Computed values

Compound; Symmetry; Case; Theory; Remark; Result; experiment
fluorite-type CoSi2; Fm-3m, #225; -1.5% strain applied along the [110] axis; MACE-MPA-0 (machine-learned potential); -; volume per atom 12.9 Å3/atom; unstrained CoSi2 (Fm-3m): volume = 12.87 Å³/atom (diffraction)
Cs2SnI6; Fm-3m; +1% biaxial strain in the (110) plane; PBE; -; volume per atom 49.2 Å3/atom; unstrained Cs2SnI6 (Fm-3m): volume = 43.67 Å³/atom (293 K, diffraction)
ScZnAlO4; R3m, #160; -1.2% equibiaxial strain in (0001); PW91; -; electron band mass 0.42 m_e; -
NbZrN2; P-6m2, #187; -; PBEsol; -; "ρ_calc 8.017 g/cm^3; average nearest-neighbor distance 2.211 Å; unit-cell parameter a 3.036 Å; c lattice constant 5.504 Å; mean distance between the niobium site and the 6 closest atoms 2.193 Å"; -
Co2GeSi; P21; -1.5% uniaxial strain along [001]; rSCAN; -; near-Fermi-level density of states (DOS, window half-width ≈ 0.4 eV) 0.408 states/eV per atom; -
InAu3Se2; Pmmm, #47; -; LDA; doubtful: the k-mesh, or the interpolation on it, may be too coarse; near-Fermi-level density of states (DOS, window half-width ≈ 0.2 eV) 0.357 states/eV per atom; -
ordered KTa0.5Nb0.5O3; P4/mmm, #123; pressurized to 10 GPa; HSE06@PBE; -; calculated lowest direct band-gap energy E_dir 3.933 eV; -
PdSi; Pm-3m, #221; -; PBE; -; "near-Fermi-level density of states (DOS, window half-width ≈ 0.2 eV) 0.378 states/eV per atom; mean Fermi velocity ⟨v_F⟩ 8.578 10⁵ m/s; isotropic shear modulus μ (Hill approximation) 24.52 GPa; E_Hill 69.78 GPa; relative energy vs. the P213 polymorph 104.7 meV per atom; Voigt-Reuss-Hill Poisson ratio ν_VRH 0.423"; -